First-principles data

L11 PtCu (R-3m), +4.5% uniaxial strain along [0001]
functional: SevenNet-0 (machine-learned potential)
mean atomic volume: 14 A^3/atom

Li2AgIn (F-43m)
functional: WC
mean atomic volume: 17 A^3/atom
lab value: volume 17.74 Å³/atom (diffraction)

δ-TiCu (P4/mmm)
functional: LDA
mean atomic volume: 13 A^3/atom
lab value: volume 14.08 Å³/atom (diffraction)

CsCl-type RhIn
functional: LDA
mean atomic volume: 16 A^3/atom
lab value: volume 16.32 Å³/atom (diffraction)

InAlN2 (P3m1), +1.6% biaxial strain in the (0001) plane
functional: AM05
mean atomic volume: 13 A^3/atom

Zn2SSe (P3m1), -0.8% biaxial strain in the (0001) plane
functional: PBEsol
mean atomic volume: 20 A^3/atom

AlGaN2 (R-3m)
functional: r²SCAN
mean atomic volume: 9 A^3/atom

zinc-blende SiGe
functional: PBEsol
mean atomic volume: 21 A^3/atom

1T-SnS2, -1% biaxial strain in the (0001) plane
functional: SevenNet-l3i5+D3(BJ) (machine-learned potential)
mean atomic volume: 22 A^3/atom

zinc-blende AlP (F-43m)
functional: GFN1-xTB (tight binding)
mean atomic volume: 22 A^3/atom

cubic CaF2
functional: PBEsol
mean atomic volume: 13 A^3/atom
lab value: volume 13.50 Å³/atom (100 K, diffraction)

CsCl-type LuMg
functional: PBEsol
mean atomic volume: 25 A^3/atom
lab value: volume 25.89 Å³/atom (diffraction)

L12 Pt3Sn, at 8 GPa
functional: PBEsol
mean atomic volume: 16 A^3/atom
lab value: Pt3Sn (Pm-3m) at ambient pressure: volume 16.00 Å³/atom (diffraction)

Al2PSb (P3m1), at 2 GPa
functional: PBE
mean atomic volume: 24 A^3/atom

MgO, at 9 GPa
functional: PW91
mean atomic volume: 9 A^3/atom
lab value: MgO (Fm-3m) at ambient pressure: volume 9.35 Å³/atom (300 K, diffraction)

AlBAs2 (R3m), -0.75% biaxial strain in the (0001) plane
functional: PBE
mean atomic volume: 18 A^3/atom

B2 ScRu
functional: LDA
mean atomic volume: 15 A^3/atom
lab value: volume 16.43 Å³/atom (diffraction)

CdTe, -1.5% biaxial strain in the (001) plane
functional: Stillinger-Weber (force field)
mean atomic volume: 34 A^3/atom
lab value: unstrained CdTe (F-43m): volume 34.01 Å³/atom (diffraction)

chalcopyrite CuInTe2, at 1.5 GPa
functional: PET-OMAD-S (machine-learned potential)
mean atomic volume: 29 A^3/atom
lab value: CuInTe2 (I-42d) at ambient pressure: volume 29.33 Å³/atom (diffraction)

α-MgH2 (P42/mnm), at 5 GPa
functional: MACE-MPA-0+D3(BJ) (machine-learned potential)
mean atomic volume: 9 A^3/atom
lab value: MgH2 (P42/mnm) at ambient pressure: volume 10.27 Å³/atom (diffraction)

NaLuS2 (C2/m)
functional: LDA
mean atomic volume: 20 A^3/atom
lab value: NaLuS2 (R-3m): volume 21.49 Å³/atom (293 K, diffraction)

ZrSiC2 (R3m), +0.75% uniaxial strain along [0001]
functional: PBEsol
mean atomic volume: 13 A^3/atom

InGaN2 (R3m), -1.5% uniaxial strain along [0001]
functional: PBEsol
mean atomic volume: 13 A^3/atom

Al4Sb3As (R3m)
functional: PBE
mean atomic volume: 29 A^3/atom